Benchmark for PdSeO3 (P21/m)

### Volume
| source | value | notes |
|---|---|---|
| DFT-LDA | 13.65 Å³/atom | calculated |
| vdW-DF3-opt2 | 15.03 Å³/atom | calculated |
| rVV10 | 15.42 Å³/atom | calculated |
| rev-vdW-DF2 | 15.08 Å³/atom | calculated |
| vdW-DF-cx | 14.99 Å³/atom | calculated |
| r2SCAN+rVV10 | 15.01 Å³/atom | calculated |
| HSE06+D3 | 14.84 Å³/atom | calculated |
| DFT (PBE) | 16.95 Å³/atom | calculated |
| optB86b-vdW | 15.09 Å³/atom | calculated |
| lab | 15.14 Å³/atom | 193 K, diffraction |